Formula & Symmetry & System & experiment & Method & Remark & Result \\
\hline
orthorhombic HfTa3Si4 (hafnium tantalum silicide) & Pmma & at 6 GPa & - & PW91 & - & density of states N(E) averaged over approximately E_F ± 0.4 eV 0.393 states/eV per atom \\
tetragonal Mg-In-Sn compound Mg6InSn & P4/mmm & - & - & SevenNet-0 (machine-learned potential) & - & volume 22.8 Å³ per atom \\
rhombohedral KLaNBr & R3m & -0.8% biaxial strain in the (11-20) plane & - & DFT-PBEsol & - & volume 24.4 Å³ per atom \\
nickeline (NiAs) & P63/mmc & -1.6% biaxial strain in the (0001) plane & unstrained NiAs (niccolite, P63/mmc): band gap = 0 eV (metallic, no gap) & RPBE+SOC & - & calculated E_g 0.00 eV \\
rutile tin(IV) oxide & - & +1.12% shear strain between [100] and [001] & - & rigid-ion Morse (force field) & - & strain energy E_s 0.589 meV per atom; shearing stress 1.406 GPa \\
trigonal MgCd5S6 (magnesium cadmium sulfide) & P31m & +1% uniaxial strain along [0001] & - & GLLB-SC & - & average electron effective mass 0.21 m₀ \\
orthorhombic CdMg3Sn2O8 (cadmium magnesium tin oxide) & Imm2 & +1.5% shear strain between [010] and [100] & - & DFT-PBEsol & - & strain energy E_s 0.327 meV per atom; shearing stress 0.560 GPa \\
Zn3In & Pm-3m & - & - & DFT-PBEsol & - & ρ_calc 7.640 g cm⁻³; average nearest-neighbor distance 2.880 Å; a 4.073 Å; mean Zn-site bond distance (CN = 12) 2.880 Å \\
wurtzite magnesium monoxide & - & +3.6% shear strain between [1-100] and [0001] & unstrained MgO (Fm-3m): band gap = 7.6 eV & HSEsol & - & calculated E_g (direct) 4.873 eV \\
monoclinic CuSbCl4 & C2/m & - & - & DFT (LDA) & without LO-TO splitting & ω_max(Γ) 259 cm-1 \\
trigonal HgZnSSe & P3m1 & - & - & MACE-MPA-0 (machine-learned potential) & - & volume 25.1 Å³ per atom \\
monoclinic TiSi2O6 & C2 & at 2.5 GPa & - & DFT-HSE06 & - & calculated E_g 6.12 eV \\
ordered MoS1.5Se0.5 & - & 2D form, -0.75% uniaxial strain along a shortest lattice vector & - & DFT-PBEsol & - & calculated E_g 1.73 eV \\
orthorhombic PbSrRu2O6 (lead strontium ruthenium oxide) & Amm2 & - & - & MACE-MPA-0 (machine-learned potential) & - & bulk elastic modulus 123 GPa \\
L12 YPt3 & - & - & formation enthalpy = -347.6 kJ/mol (direct synthesis calorimetry) & AM05 & - & formation energy from the elements -0.97 eV/atom \\
orthorhombic TiSi (titanium monosilicide) & Cmmm & +1.5% biaxial strain in the (001) plane & unstrained TiSi (Pnma): band gap = 0 eV (metallic, no gap) & LAK & - & calculated E_g 0.00 eV \\
tetragonal Sc-Ti-Cu compound ScTiCu2 & P4/mmm & -3.6% biaxial strain in the (001) plane & - & PBE+D2 & - & total magnetic moment per atom 0.00 μ_B/atom \\
monoclinic YInGaN3 (yttrium indium gallium nitride) & C2/m & - & - & DFT-PBEsol & - & calculated E_g 0.63 eV \\
tetragonal Ca2AgInO4 (calcium silver indium oxide) & P4/mmm & - & - & DFT-PBE & - & lowest Γ-point phonon frequency excluding acoustic modes (imaginary reported as negative) -165.8 cm-1; average electronic part of the relative permittivity 4.482; long-wavelength index of refraction (isotropic average) 2.117 \\
scheelite-type potassium tetraoxoruthenate(VII) & - & +1.5% biaxial strain in the (110) plane & - & DFT-PBE & doubtful: the average over energy may be far from the value at the Fermi level itself, and can even change the other way & density of states N(E) averaged over approximately E_F ± 0.4 eV 0.541 states/eV per atom; spin polarisation in the vicinity of the Fermi level 54.75 % \\
ScIn2AlO6 & R3 & -1.2% biaxial strain in the (0001) plane & - & vdW-DF2 & - & calculated E_g (direct) 3.209 eV \\
monoclinic PbSi3C2Ge2 & Cm & - & - & MACE-MPA-0 (machine-learned potential) & - & formation energy from the elements 0.29 eV/atom \\
monoclinic Ta-W-Mo compound TaW6Mo & P2/m & -1% biaxial strain in the (001) plane & - & DFT-r2SCAN & - & density of states N(E) averaged over approximately E_F ± 0.2 eV 0.381 states/eV per atom \\
rhombohedral YSc3Al3N7 (yttrium scandium aluminum nitride) & R3m & - & - & SCAN & doubtful: it includes the strain energy of another functional's geometry & formation energy from the elements -1.74 eV/atom \\
orthorhombic Pb3Sn3STe5 & Pmmm & +1.5% uniaxial strain along [001] & - & PET-OMAD-S (machine-learned potential) & - & volume 31.2 Å³ per atom \\
orthorhombic lanthanum dititanate & Cmc21 & -1.5% biaxial strain in the (001) plane & - & DFT-PBE & - & directionally averaged hole effective mass (harmonic mean) 3.284 m₀; strain energy E_s 3.759 meV per atom; ⟨σ_∥⟩ (tension positive) -3.027 GPa \\
GeSi5N8 & Pm & -2.25% biaxial strain in the (100) plane & - & DFT (LDA) & - & volume 10.3 Å³ per atom \\
cubic ordered Mg0.5Cd0.5Ag & Fm-3m & - & - & vdW-DF-C09 & - & lowest Γ-point phonon frequency excluding acoustic modes (imaginary reported as negative) 104.9 cm-1 \\
orthorhombic ordered Nb0.5Ta0.5N & Pmm2 & - & - & PET-MAD-S 1.6 (machine-learned potential) & - & total energy with respect to the P-6m2 configuration with 25% unlike-atom pairs -2.126 meV per atom \\
monoclinic Ge3Se2O4 & C2 & - & - & DFT-PBE & - & first-shell ⟨d⟩ at the Ge site 1.781 Å \\
hexagonal zinc telluride & P63mc & - & ZnTe (F-43m): Poisson's ratio = 0.31, longitudinal speed of sound = 3.8 km/s (298 K); ZnTe (phase not stated): Debye temperature = 220 K (calorimetric, T to 0 limit, from fit to heat capacity data) & DFT-PBEsol & - & single-crystal elastic constant C33 99.99 GPa; single-crystal elastic constant C44 19.52 GPa; Hill-averaged Poisson ratio 0.297; polycrystalline longitudinal sound velocity 3.782 km s⁻¹; v_t (polycrystal) 2.034 km s⁻¹; elastic Debye temperature θ_D 222.8 K \\
rock-salt titanium(III) nitride & - & +3% biaxial strain in the (110) plane, other dimensions held & - & DFT-r2SCAN & - & density of states N(E) averaged over approximately E_F ± 0.2 eV 0.447 states/eV per atom; average band velocity magnitude at E_F 6.743 10⁵ m/s; strain energy E_s 34.77 meV per atom; ⟨σ_∥⟩ (tension positive) 18.56 GPa \\